We ran PBEsol on LaScGeN2O2 (P3m1) and found that its E$_{f}$ is -1.71 eV per atom. We ran r2SCAN on Sn$_{3}$Cd$_{2}$Pb$_{3}$S$_{8}$ (Cm) (remark: doubtful: it includes the strain energy of another functional's geometry) and found that its E$_{f}$ is -0.56 eV per atom. When C$_{18}$H$_{16}$N$_{2}$O$_{4}$ (P$\bar{1}$) is calculated with r2SCAN+D3(BJ), the average volume per atom is 9.2 Å^3/atom. Experiment gives it a volume of 9.92 Å³/atom (293 K, diffraction). When ScNa3Cl6 (R3) is calculated with r2SCAN, the calculated E$_{gap}$ is 4.58 eV. We ran PBEsol on BiZn$_{2}$Na$_{2}$As (P$\bar{4}$m2) and found that its mass density is 5.491 g/cm^3, its mean NN distance is 2.779 Å, its unit-cell parameter a is 4.603 Å, its unit-cell parameter c is 6.576 Å and its ⟨d$_{NN}$⟩ (Bi site, 8-fold coordination) is 2.894 Å. When Cr2Fe2PtNi3 (I4mm) is calculated with PBEsol, the E$_{f}$ is -0.05 eV per atom. We ran PET-OMat-S (machine-learned potential) on LuRu (Pm-3m) (on the lattice of ScRu) and found that its polycrystalline longitudinal sound velocity is 4.534 km s⁻¹, its polycrystalline shear wave velocity is 2.203 km s⁻¹ and its θ$_{D}$ from elastic constants is 289.1 K. When MgCd2Sn2Te5 (R-3m) is calculated with SevenNet-l3i5 (machine-learned potential), the elastic stiffness constant C$_{44}$ is 12.76 GPa, the Voigt-Reuss-Hill Poisson ratio ν$_{VRH}$ is 0.347, the polycrystalline longitudinal sound velocity is 3.159 km s⁻¹, the polycrystalline shear wave velocity is 1.527 km s⁻¹ and the θ$_{D}$ from elastic constants is 164.3 K. When PtFe$_{8}$Pd (Cmmm) is calculated with r2SCAN, the average DOS within approximately ±0.2 eV of the Fermi level is 0.586 states/eV per atom, the spin polarisation in the vicinity of the Fermi level is -53.68 % and the max. atomic spin moment m$_{s}$ is 2.912 μB. When Hf$_{2}$ZrBaO$_{7}$ (C2) is calculated with SevenNet-0 (machine-learned potential), the lowest zone-centre optic mode frequency (negative when imaginary) is 27.56 cm⁻¹. We ran rVV10 on C$_{6}$Al$_{2}$Cl$_{10}$N$_{2}$S$_{4}$ (P$\bar{1}$) (+2% uniaxial strain along [001], other dimensions held) and found that its strain energy is 0.626 meV atom⁻¹ and its stress along the uniaxial loading direction (positive for tension) is 0.457 GPa. We ran r2SCAN on CdAuLaCa (F$\bar{4}$3m) and found that its lowest zone-centre optic mode frequency (negative when imaginary) is 46.31 cm⁻¹.